{"compound": "Ti5Si3", "space_group": "P6_3/mcm", "method": "PBE", "formation energy from the elements [eV/atom]": -0.77, "experiment": "formation enthalpy = -579 kJ/mol (hexagonal)"}
{"compound": "PtFe", "space_group": "R-3m", "method": "SevenNet-l3i5 (machine-learned potential)", "remark": "not the ground state", "formation energy from the elements [eV/atom]": 0.14, "experiment": "PtFe (P4/mmm): formation enthalpy = -45.9 kJ/mol, or -0.238 eV per atom (give or take 0.02)"}